Computed values

crystal	symmetry	method	remark	volume [Å³/atom]	measured
LaYbO₃ perovskite	-	r²SCAN	-	15	LaYbO3 (Pna21): volume 14.65 Å³/atom (diffraction)
orthorhombic Ca₇MgC₁₆	No. 69	PBEsol	-	16	-
monoclinic Pb₆STe₂Se₃	No. 12	HSE06	-	30	-
Ca4Cd3Ag	Im-3m	HISS	-	28	-
hexagonal GdCuCd	No. 189	r²SCAN	-	21	-
monoclinic AlGaGe₂O₇	No. 9	PBEsol	-	12	-
rhombohedral BaPdNiGa	No. 160	MACE-MPA-0 (machine-learned potential)	-	23	-
tetragonal Fe₃Co₂	No. 123	SevenNet-l3i5 (machine-learned potential)	-	12	-
tetragonal CuHg₂AlS₄	No. 82	LDA	-	21	-
monoclinic Tl₂RuCl₂Br₄	No. 12	SevenNet-l3i5 (machine-learned potential)	-	31	-
wurtzite HgS	-	Stillinger-Weber (force field)	-	25	HgS (F-43m): volume 25.05 Å³/atom (diffraction)
NbPtPd4	Cmmm	PET-MAD-S 1.6 (machine-learned potential)	-	15	-
La2Al2Ge	Cmcm	r2SCAN+SOC	-	26	-
rhombohedral Sc₂PTe₂	No. 166	r2SCAN+D3(BJ)	-	25	-
BeZnSi2As4	I-4	HSE06	-	20	-
Pd3Ni3Ge2Si	P-62m	SevenNet-0 (machine-learned potential)	doubtful: it relaxed to a cell whose proportions differ from the given one's by over 8%	13	-